Calculated properties

InRu4Sc2Hf (C2/m, #12) by HSE06 → calculated bandgap 0.00 eV
Y2GeAs (Cmcm), (001) surface, 4.0 Å film by r²SCAN → calculated bandgap 0.16 eV
γ-InSe (R3m), sheet, 2 layers by HSE06@PBE → calculated bandgap 1.71 eV; vs measured: InSe (gamma, layered, R3m): optical gap 1.9 eV (few layers, 2 layers, photoluminescence)
EuCrO3 (Pnma), (001) surface, 8.0 Å film by HSE06 (remark: not the ground state; doubtful: a label or description may not fit the structure that was computed) → calculated bandgap 0.91 eV
CoFe6, (11-20)-oriented film, approximately 10 Å thick, {321} in cubic notation, with manganese replacing the outermost iron by r²SCAN → calculated bandgap 0.00 eV
W2NbS3Se3 (Cm, #8) by HSEsol → calculated bandgap 0.00 eV
molybdenum dinitride (MoN2) (P-6m2, #187), (11-20) facet, 5.8 Å slab by HSE06 → calculated bandgap 0.00 eV
PtS2Cl2 (C2/m, #12) by GW (G0W0@r2SCAN) → calculated bandgap 1.71 eV